{"formula": "Ba₂YNbO₆ (BYNO)", "sg": "No. 225", "case": "+2% (111) biaxial strain", "xc": "GW (G₀W₀@PBE)", "computed smallest direct gap [eV]": 4.245, "measured": "unstrained Ba2YNbO6 (Fm-3m): band gap = 3.8 eV (powder, diffuse reflectance)"}
{"formula": "MoSeTe", "sg": "Pm", "xc": "revTPSS", "remark": "doubtful: it includes the strain energy of another functional's geometry", "energy of formation [eV per atom]": -0.49}
{"formula": "cotunnite-type CaH2", "sg": "Pnma", "case": "-0.8% biaxial strain in the (010) plane", "xc": "PET-OMat-S (machine-learned potential)", "energy relative to the unstrained cell [meV/atom]": 0.530, "mean in-plane stress, positive in tension [GPa]": -0.879}
{"formula": "α-sodium disulfide", "sg": "No. 189", "case": "-1% (0001) biaxial strain", "xc": "PET-OMAD-S+D3(BJ) (machine-learned potential)", "volume [Å³ per atom]": 20.5, "measured": "unstrained NaS (R-3m): volume = 26.23 Å³/atom (diffraction)"}
{"formula": "VTe₂ (vanadium ditelluride)", "case": "2D sheet", "xc": "DFT-PBE", "remark": "doubtful", "net moment [μB per atom]": 0.24}
{"formula": "Ta₂Mo₂O₁₁", "sg": "No. 166", "case": "pressurized to 8 GPa", "xc": "HSE03", "computed band gap [eV]": 3.89}
{"formula": "PdTe₂ (palladium ditelluride)", "case": "2D sheet", "xc": "DFT-r2SCAN", "ionization potential [eV]": 5.34}
{"formula": "germanium-II", "xc": "DFT (LDA)", "remark": "without LO-TO splitting", "top optical phonon [cm⁻¹]": 178, "measured": "Ge (diamond, Fd-3m): highest zone-centre phonon = 300.6 cm⁻¹ (Raman)"}
{"formula": "La₃ScO₆", "sg": "No. 146", "xc": "DFT-r2SCAN", "mean electron mass [electron masses]": 0.97}
{"formula": "GeSi₃O₈", "sg": "No. 81", "case": "+0.5% (001) biaxial strain", "xc": "DFT-r2SCAN", "volume [Å³ per atom]": 15.2}
{"formula": "LiI (lithium iodide)", "sg": "No. 194", "xc": "PET-OMAD-S (machine-learned potential)", "volume [Å³ per atom]": 25.5, "measured": "LiI (Fm-3m): volume = 27.00 Å³/atom (diffraction)"}
{"formula": "GeSiO₄", "sg": "No. 9", "case": "+2% (100) biaxial strain", "xc": "PET-MAD-S 1.6 (machine-learned potential)", "volume [Å³ per atom]": 15.2}